{"compound": "LiPd", "space_group": "P-6m2", "system": "(10-13) surface", "method": "r²SCAN", "surface formation energy [J/m2]": 1.23}
{"compound": "Sc2Ti2O7", "space_group": "Fd-3m", "method": "evGW0 from r2SCAN", "minimum direct band gap (evGW0) [eV]": 4.54}
{"compound": "AuPO4", "space_group": "C2/c", "method": "r2SCAN+rVV10", "bulk modulus B_0 [GPa]": 38}
{"compound": "BaSiO3", "space_group": "P212121", "method": "HSE06", "volume per atom [Å³ per atom]": 16.2}
{"compound": "Ca16OsSi7O32", "space_group": "Cm", "method": "r²SCAN", "crystal density [g/cm^3]": 3.29, "energy above the convex hull of competing phases [meV atom⁻¹]": 47, "E_coh per atom [eV per atom]": 6.11}
{"compound": "Hf3C2N", "space_group": "P-3m1", "system": "pH: 7", "method": "a Pourbaix diagram (r2SCAN, with tabulated energies of ions and oxides)", "ΔG_pbx (pH 7, 1.23 V) [eV per atom]": 5.85, "atomic fraction lost to dissolution or gas evolution at pH 7 and 1.23 V (excluding O and H) [%]": 50, "Pilling–Bedworth ratio for the O-containing solids formed at pH 7 and 1.23 V": 1.4}
{"compound": "ZrMoP", "space_group": "P-62m", "method": "r2SCAN, for its lowest face", "surface energy γ [J/m2]": 2.25, "electron work function [eV]": 4.01}
{"compound": "TlAg15Ga16Se24S8(1-10)", "space_group": "P1", "method": "r²SCAN", "surface formation energy [J/m2]": 0.39}